Computed values

Experimentally, CdTe (F-43m) has a zone-centre TO phonon of 140 cm⁻¹ (single crystal, 293 K, polished on pitch, infrared reflectivity).
Task: estimate the RPBE result for zinc-blende cadmium telluride.
Answer: ω_TO(Γ) 121 cm-1

In experiments on ZnGeP2 (I-42d), the formation enthalpy is -96.7 kJ/mol.
Q: What does RPBE give for chalcopyrite ZnGeP2 in I-42d?
A: The ΔH_f is -0.22 eV/atom.

Task: estimate the PBE+D3 result for the zirconium tin sulfide ZrSnS₃ in Pnma (remark: the highest polar mode's).
Answer: ω_TO(Γ) 334 cm-1

As measured, Al2Co3O12Si3 (Ia-3d) has a = 11.459 Å (diffraction).
Q: What does GGA-PBE give for garnet-type Al₂Co₃O₁₂Si₃?
A: The a is 11.556 angstrom.

Q: What does LAK give for orthopyroxene manganese metagermanate?
A: The ΔH_f is -1.97 eV/atom.

Experimentally, Be4B (P4/nmm) has a = 3.365, c = 7.05 Å (tetragonal).
Task: estimate the r2SCAN+D4 result for tetraberyllium boride (Be₄B) in P4/nmm.
Answer: a 3.340 angstrom and unit-cell parameter c 6.980 angstrom

Experimentally, La3LuSe6 (Pnnm) has a = 14.62, b = 17.574, c = 4.154 Å (single crystal, 193 K, single-crystal X-ray diffraction, on the paper's own axes).
Task: estimate the rVV10 result for the lanthanum lutetium selenide La₃LuSe₆ in Pnnm.
Answer: a 14.860 angstrom, b 17.913 angstrom and unit-cell parameter c 4.216 angstrom

In experiments on CuGaTe2 (I-42d), the bulk modulus is 44 GPa (chalcopyrite).
Q: What does revPBE give for chalcopyrite copper gallium telluride?
A: The K_0 is 43 GPa.